## β-Sn3N4, -1% [0001] uniaxial strain
CHGNet 0.3.0 (machine-learned potential) results
volume: 17 Å³/atom

## WNbS3Se [No. 156]
rev-vdW-DF2 results
volume: 19 Å³/atom

## AgMg2Li [No. 225], +1.5% [111] uniaxial strain
MACE-MPA-0 (machine-learned potential) results
volume: 19 Å³/atom

## RuCo2O4 [No. 74]
DFT-PBE results
volume: 10 Å³/atom

## SiGe7 [P3m1]
DFT-PBE results
volume: 23 Å³/atom

## simple cubic Ge [No. 221]
PET-MAD-S 1.6 (machine-learned potential) results
volume: 19 Å³/atom
lab value: Ge (Fd-3m): volume 22.63 Å³/atom (298 K, diffraction)

## orthorhombic NiTiSi [No. 62], +1% isotropic strain within the (001) plane
DFT-PBEsol results
volume: 13 Å³/atom
lab value: unstrained NiTiSi (Pnma): volume 13.19 Å³/atom (diffraction)

## Zn2HgCd3S6 [No. 8], -1.2% [100] uniaxial strain
DFT-PBE results
volume: 24 Å³/atom

## ZrSi2N4 [Pm]
PET-MAD-S 1.6 (machine-learned potential) results
volume: 12 Å³/atom

## GeSeO4 [No. 10], at 7.5 gigapascals
PET-OMat-S (machine-learned potential) results
volume: 11 Å³/atom

## Ge3Si8C [Cm], -3% uniaxial strain along [100]
DFT-PBEsol results
volume: 19 Å³/atom

## ZnCdO2 [No. 166]
MACE-MPA-0 (machine-learned potential) results
volume: 12 Å³/atom

## RhSe2 [No. 194]
PBE+D3(BJ) results
volume: 20 Å³/atom
lab value: RhSe2 (Pa-3): volume 17.84 Å³/atom (diffraction)

## PtNbS4 [No. 10], at 0.5 gigapascals
GFN1-xTB (tight binding) results
volume: 16 Å³/atom

## VCr2As2I2 [No. 12]
SevenNet-0 (machine-learned potential) results
volume: 23 Å³/atom

## Zn2ScTe3Cl [No. 187]
DFT-r2SCAN results
volume: 24 Å³/atom

## Pb4SnSSe4 [No. 107], +1% [100] uniaxial strain
rev-vdW-DF2 results
volume: 28 Å³/atom

## PtCo2RuSi8 [No. 123]
DFT-PBE results
volume: 14 Å³/atom

## SnZnO3 [No. 155], +1.2% isotropic strain within the (0001) plane
rigid-ion Morse (force field) results
volume: 11 Å³/atom

## Pd2Pt2GeSi3 [No. 6]
DFT-r2SCAN results
volume: 15 Å³/atom

## MgHg4S5 [I-4], -1.5% uniaxial strain along [110]
DFT-r2SCAN results
volume: 25 Å³/atom

## Ti3WO8 [No. 12]
DFT (LDA) results
remark: doubtful
volume: 10 Å³/atom

## SnGe3 [No. 156]
DFT-PBEsol results
volume: 26 Å³/atom

## Cs2Se [No. 194], at 0.5 gigapascals
DFT (LDA) results
volume: 37 Å³/atom

## VTiGe4 [No. 22]
PET-MAD-S 1.6 (machine-learned potential) results
volume: 15 Å³/atom

## Sn3Na [No. 221], +1.2% [001] uniaxial strain
DFT-PBEsol results
volume: 26 Å³/atom

## Al2MgN2 [No. 166]
MACE-MPA-0 (machine-learned potential) results
volume: 11 Å³/atom

## ZrRh [Pm-3m]
optB88-vdW results
volume: 18 Å³/atom
lab value: volume 17.24 Å³/atom (diffraction)

## CoGe2 [No. 64]
AM05 results
volume: 14 Å³/atom

## CuGdLaO4 [No. 107], +0.75% isotropic strain within the (001) plane
DFT-PBE results
volume: 14 Å³/atom

## CoTiSi [No. 62], -3% [010] uniaxial strain
PET-MAD-S 1.6 (machine-learned potential) results
volume: 13 Å³/atom

## Au2K3Rb3O2 [No. 115]
AM05 results
volume: 31 Å³/atom